DFT results

Task: estimate the r2SCAN+rVV10 result for AgScF6 (space group P21/c).
Answer: volume 13.7 Å³ per atom

Q: What does r2SCAN give for Mn2Ba2SbPF2 (space group P4mm)?
A: The volume is 22.7 Å³ per atom.

Task: estimate the r2SCAN+rVV10 result for CdBaTe2 (space group I4/mcm).
Answer: volume 33.1 Å³ per atom

Q: What does r2SCAN give for ZnF2 (space group I41/amd)?
A: The volume is 12.8 Å³ per atom.
Experiment gives ZnF2 (P42/mnm) a volume of 11.56 Å³/atom (293 K, diffraction).

Task: estimate the r2SCAN result for GaZnAgS3 (space group Cm).
Answer: volume 20.9 Å³ per atom

Task: estimate the r2SCAN+rVV10 result for CaSc2Se4 (space group P2/m).
Answer: volume 25.1 Å³ per atom

Task: estimate the r2SCAN+rVV10 result for Ba2PdTe (space group R-3m).
Answer: volume 38.4 Å³ per atom

Task: estimate the r2SCAN result for NiCaGe2 (space group Cmcm).
Answer: volume 18.2 Å³ per atom

Q: What does r2SCAN give for VCaLiO4 (space group Imma)?
A: The volume is 12.1 Å³ per atom.

Q: What does r2SCAN give for CrNbP (space group Pnma)?
A: The volume is 13.6 Å³ per atom.

Q: What does r2SCAN give for Li4MoPdSi2 (space group R3m)?
A: The volume is 13.8 Å³ per atom.

Q: What does r2SCAN give for Au2K (space group P6/mmm)?
A: The volume is 27.9 Å³ per atom.
Experiment gives Au2K (P63/mmc) a volume of 22.34 Å³/atom (diffraction).

Task: estimate the r2SCAN result for NbRb2SbO6 (space group P21/m).
Answer: volume 18.6 Å³ per atom

Q: What does r2SCAN give for cubic Laves phase Ru2La?
A: The volume is 18.9 Å³ per atom.
Measurements on it find a volume of 19.49 Å³/atom (diffraction).

Q: What does r2SCAN give for AlLiSe2 (space group I-42d)?
A: The volume is 23.2 Å³ per atom.

Task: estimate the r2SCAN+rVV10 result for In3Pt2 (space group P-3m1).
Answer: volume 19.9 Å³ per atom

Q: What does r2SCAN give for RhCo2GdB2 (space group Cmmm)?
A: The volume is 11.6 Å³ per atom.

Task: estimate the r2SCAN+D4 result for HgTi(BO3)2 (space group R-3).
Answer: volume 10.3 Å³ per atom

Q: What does r2SCAN give for Mg3Pd3GeSb2 (space group P3m1)?
A: The volume is 20.0 Å³ per atom.

Q: What does r2SCAN give for Hg6ZrCa (space group Fm-3m)?
A: The volume is 22.7 Å³ per atom.

Task: estimate the r2SCAN+rVV10 result for IrNiLa2Si2 (space group Imm2).
Answer: volume 20.9 Å³ per atom

Task: estimate the HSE06 result for GaCdPS (space group Pmn21).
Answer: volume 22.7 Å³ per atom

Task: estimate the HSE06 result for Sn2ThO4 (space group I4/mmm).
Answer: volume 17.0 Å³ per atom

Task: estimate the r2SCAN result for NbLaCa2N4 (space group Cm).
Answer: volume 15.8 Å³ per atom

Q: What does PBEsol give for Zr5MoSb2 (space group I4/mcm)?
A: The volume is 21.2 Å³ per atom.

Task: estimate the r2SCAN+rVV10 result for Bi2KPo2 (space group R-3m).
Answer: volume 38.5 Å³ per atom

Q: What does HSE06 give for GaLiSi2O6 clinopyroxene (space group C2/c)?
A: The volume is 10.2 Å³ per atom.
When it is measured, the volume is 10.21 Å³/atom (diffraction).

Task: estimate the r2SCAN result for Li2Fe3NiSi2 (space group P-4m2) (no spin).
Answer: volume 10.1 Å³ per atom

Task: estimate the r2SCAN result for Pt5GaAs (space group P4/mmm).
Answer: volume 15.7 Å³ per atom

Task: estimate the r2SCAN result for AuMgN (space group F-43m).
Answer: volume 14.2 Å³ per atom

Q: What does PBEsol give for Sn2NaKO3 (space group P1)?
A: The volume is 19.5 Å³ per atom.

Q: What does r2SCAN give for KF3 (space group Pnnm)?
A: The volume is 17.0 Å³ per atom.